First-principles data

DFT (r2SCAN) gives LuO₆Sc₂Y (R3) a unit-cell edge length a of 5.523 Å and a cell parameter along the c axis of 14.41 Å. HSE06+D3(BJ) predicts that Sb substituting for S in SnSSe (P63mc) (1 in 8) has a theoretical largest energy gap near the Fermi level of 0.217 eV and a theoretical occupied-unoccupied gap of 0.000 eV. Measurements on SnSSe (alloy, P-3m1) find a band gap of 1.59 eV (nanostructure, diffuse reflectance).